BeZnTe2 (Pmn21), -1.2% uniaxial strain along [001] by vdW-DF2 → volume 27.8 Å³/atom
MoTi5C4Si2 (P3m1) by SevenNet-l3i5 (machine-learned potential) → elastic constant C44 113.2 GPa, Poisson's ratio (Hill average) 0.287, longitudinal speed of sound in a polycrystal 8.209 km/s, transverse speed of sound in a polycrystal 4.489 km/s, elastic Debye temperature 649.7 K
Cu3Au-type Cu3Pt by DFT (LDA) → density of states within about 0.2 eV of the Fermi level 0.493 states/eV per atom, mean Fermi velocity 5.498 10⁵ m/s
HgSnSe (Cmme), +1% biaxial strain in the (001) plane by r²SCAN+rVV10 → density of states within about 0.2 eV of the Fermi level 0.116 states/eV per atom, energy relative to the unstrained cell 1.983 meV/atom, mean in-plane stress, positive in tension 1.123 GPa
orthorhombic Zn2Be2STe3 (Pmm2) by DFT-r2SCAN → volume 23.2 Å³/atom
YZrIr2Al (I-4m2), -1.2% uniaxial strain along [001] by DFT-r2SCAN → volume 19.8 Å³/atom
rhombohedral ScSiSe3 (R-3) by mTASK → electron effective mass 0.82 m_e
monoclinic Sr2SiF8 (C2/m), uniaxial [001] strain of +2% by DFT (LDA) → energy relative to the unstrained cell 2.038 meV/atom, uniaxial stress, positive in tension 2.423 GPa
trigonal Al5InAsSb5 (P3m1) by DFT-PBEsol → hole mass (harmonic mean over directions) 0.148 m_e, shear modulus (Hill average) 28.65 GPa, Young's modulus (Hill average) 73.07 GPa, elastic constant C11 97.85 GPa, elastic constant C12 35.36 GPa
orthorhombic Ru2Ni2CaBaGe4 (C222) by MACE-MPA-0 (machine-learned potential) → formation energy -0.46 eV/atom
orthorhombic CuPd2Pt (Cmmm) by DFT-PBEsol → lowest optical phonon at the zone centre (negative if imaginary) 87.02 cm⁻¹, electron-phonon coupling constant λ 0.240, electrons' mean free path at 300 K 11.20 nm
cubic Zn4MoZr (F-43m) by SevenNet-0 (machine-learned potential) (remark: without LO-TO splitting) → highest zone-center phonon 324 cm-1
tetragonal CdSb2 (I4122), +1.5% biaxial strain parallel to (110), zero out-of-plane strain by SG4 → density of states within about 0.2 eV of the Fermi level 0.144 states/eV per atom, energy relative to the unstrained cell 3.497 meV/atom, mean in-plane stress, positive in tension 1.311 GPa
monoclinic AuNa4IBrCl (P2/m), uniaxial [001] strain of +1.6% by DFT-r2SCAN → energy relative to the unstrained cell 0.604 meV/atom, uniaxial stress, positive in tension 0.449 GPa
tetragonal Li2AgPS4 (I-42m) by DFT-PBEsol → elastic Debye temperature 271.9 K
monoclinic Ni2VCa2 (C2/m) by PBEsol+DMFT → calculated band gap 0.00 eV
monoclinic Al2GaInP2Sb2 (P2) by DFT-PBEsol → volume 25.6 Å³/atom
cubic Zn4TaZr (F-43m) by MACE-MPA-0 (machine-learned potential) → formation energy -0.17 eV/atom
orthorhombic AgLiPd2Hf2 (Amm2) by DFT-PBEsol → formation energy -0.43 eV/atom
orthorhombic AlIn4PAs4 (Imm2) by PET-OMAD-S (machine-learned potential) (remark: without LO-TO splitting) → highest zone-center phonon 344 cm-1
Cd3Zn2S4Se (R3m) by WC (remark: doubtful: it includes the strain energy of another functional's geometry) → formation energy -0.64 eV/atom
Nb3Ru4Ag (I4/mmm) by DFT-r2SCAN → density 10.50 g/cm³, mean distance to the nearest neighbour 2.663 Å, lattice constant a 4.458 Å, lattice constant c 12.58 Å, mean distance from the Ag site to its 14 nearest neighbours 2.921 Å
rhombohedral AgNaC2N2 (R-3m) by DFT-r2SCAN → volume 17.2 Å³/atom [measured: AgNaC2N2 (C2/c): volume = 17.61 Å³/atom (diffraction)]
BaCuSnGe2 (I4mm) by SevenNet-0 (machine-learned potential) → volume 23.7 Å³/atom
orthorhombic Al2Ga2PAs3 (Fmm2), +0.75% equibiaxial strain in (001) by DFT-PBEsol → volume 22.3 Å³/atom
cubic CoFeTaSi (F-43m) by BEEF-vdW → bulk modulus 230 GPa
cubic InAg2Sr (F-43m) by DFT-PBEsol → lowest optical phonon at the zone centre (negative if imaginary) 63.75 cm⁻¹
hexagonal NbTaCN (P-6m2) by SevenNet-0 (machine-learned potential) → bulk modulus 279 GPa
trigonal Be2LiNaSb2 (P-3m1), +3.6% strain along [11-20], no Poisson relaxation by AM05 → calculated smallest direct gap 1.011 eV
monoclinic PbBaC4N4S4 (C2) by DFT-r2SCAN → density 3.350 g/cm³, mean distance to the nearest neighbour 1.531 Å, lattice constant a 10.18 Å, lattice constant b 6.698 Å, lattice constant c 8.388 Å, β of the conventional cell 90.35 °
trigonal Nb3TaCN3 (P3m1) by DFT-HSE06 → volume 13.1 Å³/atom
orthorhombic Zn3CuRh2 (Cmmm) by DFT-HSE06 (remark: without LO-TO splitting) → highest zone-center phonon 251 cm-1